Simulation summary

According to r2SCAN+D3(BJ), tellurantimony (antimony tritelluride) (+3.6% shear strain between [1-100] and [11-20]) (remark: without LO-TO splitting) has a highest optical phonon frequency at Γ of 173 cm⁻¹. In the lab, unstrained Sb2Te3 (rhombohedral, R-3m) shows a highest zone-centre phonon of 165 cm⁻¹ (Raman spectroscopy).
At the DFT-PBEsol level, potassium hexafluorostannate(IV) (P-31m, No. 162) (remark: without LO-TO splitting) shows a highest optical phonon frequency at Γ of 546 cm⁻¹.
According to BEEF-vdW, AgCuSb (F-43m) (-4.5% biaxial strain in the (001) plane, other dimensions held) (remark: without LO-TO splitting) has a highest optical phonon frequency at Γ of 198 cm⁻¹.
At the DFT (r2SCAN) level, MgAl2B2O7 (R32) (remark: without LO-TO splitting) shows a highest optical phonon frequency at Γ of 1282 cm⁻¹.
According to DFT (r2SCAN), YSc3O8 (yttrium scandium oxide) (Cm, No. 8) (-1.6% biaxial strain in the (010) plane) (remark: without LO-TO splitting) has a highest optical phonon frequency at Γ of 958 cm⁻¹.
At the hybrid DFT (HSE06) level, Ag2InGaSeTe3 (P1, No. 1) (remark: without LO-TO splitting) shows a highest optical phonon frequency at Γ of 222 cm⁻¹.
At the DFT-PBEsol level, LiCaCoH6 (lithium calcium cobalt hydride) (F-43m, No. 216) (remark: without LO-TO splitting) shows a highest optical phonon frequency at Γ of 1885 cm⁻¹.
At the DFT (r2SCAN) level, CdHgZn2Te4 (I-4) (remark: without LO-TO splitting) shows a highest optical phonon frequency at Γ of 177 cm⁻¹.